compound & symmetry & system & method & remark & result & experiment \\
\hline
MnP-type tungsten phosphide & - & (001) face, 12.5 Å thin film & DFT-r2SCAN & - & work function φ 4.89 eV & - \\
hexagonal cadmium telluride & P63mc & (10-10) face, 7.9 Å thin film & HSE03 & - & calculated lowest direct bandgap 2.010 eV & CdTe (wurtzite, P63mc): band gap = 1.53 eV (nanostructure, micro-photoluminescence) \\
InGa2AlO6 & Cm & V_Ga^0 defect (site 2 of 2), cell size N_atoms = 30 & HSE06@PBE & - & calculated largest eigenvalue gap in the neighborhood of the Fermi level 1.337 eV; calculated HOMO-LUMO energy gap ΔE_HL 0.611 eV; net spin magnetisation per cell 3 Bohr magnetons; largest atomic spin magnetic moment 0.458 Bohr magnetons & - \\
ScAuGe & P63mc & - & DFT-PBE & doubtful & density of electronic states g(E) within roughly 0.4 eV on either side of the Fermi level 0.232 states/eV per atom & - \\
alpha-Si3N4 & P31c & O substituting for N (site 3 of 4), 1 in 16 & PBE+D3(BJ) & - & calculated largest eigenvalue gap in the neighborhood of the Fermi level 2.558 eV; calculated HOMO-LUMO energy gap ΔE_HL 0.000 eV & undoped Si3N4 (P31c): optical gap = 5.6 eV (powder, diffuse reflectance edge) \\
TaNbN & P4/nmm & - & DFT (LDA) & - & density of electronic states g(E) within roughly 0.2 eV on either side of the Fermi level 0.545 states/eV per atom & - \\
ordered Si0.5Sn0.5 & P3m1 & Pb_Sn defect (next to 4 Sn), substitution level 1/12 & DFT-PBEsol & - & length of lattice vector a 4.200 Å; c lattice constant 10.54 Å; mean distance between the dopant and its 4 nearest neighbours 2.810 Å; relative variation of the volume per atom 0.501 % & - \\
SnGe2SeTe2 & P3m1 & (11-20) face, 8.5 Å thin film & rSCAN & - & E_vac − E_VBM 4.99 eV & - \\
pilsenite (Bi4Te3) & R-3m & - & PBE+D3(BJ) & - & calculated HOMO-LUMO energy gap ΔE_HL 0.000 eV & - \\
CoCu & P2/m & (001) face, 12.1 Å thin film & DFT-PBE & - & net magnetic moment μ 0.80 Bohr magnetons per atom & - \\
tantalum disilicide & I4/mmm & (100) face, 9.8 Å thin film & DFT-PBE & - & density of electronic states g(E) within roughly 0.2 eV on either side of the Fermi level 0.636 states/eV per atom & - \\
La2YScO6 & R3 & - & DFT-HSE06 & - & calculated E_gap 5.99 eV & - \\
ordered Sc0.5In0.5N & C2/m & - & DFT-PBEsol & - & bulk modulus K 195 GPa & - \\
KNa2SbS4 & I-42m & - & SevenNet-l3i5 (machine-learned potential) & - & formation energy from the elements -0.82 eV/atom & - \\
SnGeHf2O6 & - & sheet & DFT-r2SCAN & doubtful & E_vac − E_VBM 6.24 eV & - \\
hafnium ditelluride & P-3m1 & - & DFT (LDA) & - & density of electronic states g(E) within roughly 0.2 eV on either side of the Fermi level 0.305 states/eV per atom; average electron speed at the Fermi level 5.258 10⁵ m/s & - \\